C3BrN [P21/m], at 1 GPa / PET-MAD-S 1.6+D3(BJ) (machine-learned potential) (remark: without LO-TO splitting) / highest zone-center phonon 2308 cm⁻¹
Nb2WZn [P4/mmm] / PET-OMat-S (machine-learned potential) (remark: without LO-TO splitting) / highest zone-center phonon 219 cm⁻¹
NbAl2 [Cmmm] / PET-OMat-S (machine-learned potential) (remark: without LO-TO splitting) / highest zone-center phonon 353 cm⁻¹
Li2LaAlO4 [I-42m] / PET-OMAD-S (machine-learned potential) (remark: without LO-TO splitting) / highest zone-center phonon 672 cm⁻¹
Cd2ZnSSe2 [P3m1] / Stillinger-Weber (force field) (remark: without LO-TO splitting) / highest zone-center phonon 419 cm⁻¹
Fe7Pt [Im-3m] / r²SCAN (remark: without LO-TO splitting) / highest zone-center phonon 309 cm⁻¹
cubic indium mononitride, -1.6% biaxial strain in the (001) plane / r²SCAN (remark: without LO-TO splitting) / highest zone-center phonon 478 cm⁻¹; vs lab value: InN (F-43m): highest zone-centre phonon = 457 cm⁻¹ (film, Raman scattering)
Ba2Ga2TaNbO10 [P-1], +1.2% biaxial strain in the (001) plane / GGA-PBEsol (remark: without LO-TO splitting) / highest zone-center phonon 868 cm⁻¹
SrCaBiBr [R3m] / r²SCAN (remark: without LO-TO splitting) / highest zone-center phonon 172 cm⁻¹
ZnRh2NiC [P4/mmm] / MACE-MPA-0 (machine-learned potential) (remark: without LO-TO splitting) / highest zone-center phonon 515 cm⁻¹
ZnPbF6 [R-3], +3% uniaxial strain along [1-100], other dimensions held / r²SCAN (remark: without LO-TO splitting) / highest zone-center phonon 544 cm⁻¹
CaPd3ZnAl [P2/m], on the lattice of CaNi3ZnAl / r²SCAN (remark: without LO-TO splitting) / highest zone-center phonon 426 cm⁻¹
Cd2Zn3Te5 [I-4m2], +2.4% shear strain between [100] and [001] / MACE-MPA-0 (machine-learned potential) (remark: without LO-TO splitting) / highest zone-center phonon 178 cm⁻¹
AgMgRhH6 [F-43m] / MACE-MPA-0 (machine-learned potential) (remark: without LO-TO splitting) / highest zone-center phonon 1832 cm⁻¹
BeCd4S2Se3 [R3m] / r²SCAN (remark: without LO-TO splitting) / highest zone-center phonon 551 cm⁻¹
TaRuAs [F-43m] / GGA-PBEsol (remark: without LO-TO splitting) / highest zone-center phonon 248 cm⁻¹
LaScNi2Sn2 [P-3m1], at 2 GPa / GGA-PBEsol (remark: without LO-TO splitting) / highest zone-center phonon 236 cm⁻¹
SrYCuS3 [Cmcm] / LDA (remark: without LO-TO splitting) / highest zone-center phonon 316 cm⁻¹
WAlO4 [Cmmm], +1% biaxial strain in the (001) plane / r²SCAN (remark: without LO-TO splitting) / highest zone-center phonon 867 cm⁻¹
ZnSnO3 [C2/m] / PET-OMat-S (machine-learned potential) (remark: without LO-TO splitting) / highest zone-center phonon 647 cm⁻¹
InGa2Sn [Fm-3m] / HSE (remark: without LO-TO splitting) / highest zone-center phonon 102 cm⁻¹
CaNiRuSi2 [I-4m2], on the lattice of CaPdRuSi2 / r²SCAN (remark: without LO-TO splitting) / highest zone-center phonon 370 cm⁻¹
tau-manganese aluminum [P4/mmm] / HSE (remark: doubtful; without LO-TO splitting) / highest zone-center phonon 267 cm⁻¹
LaAl2Si2 [P-3m1], +1% biaxial strain in the (0001) plane / r²SCAN (remark: without LO-TO splitting) / highest zone-center phonon 355 cm⁻¹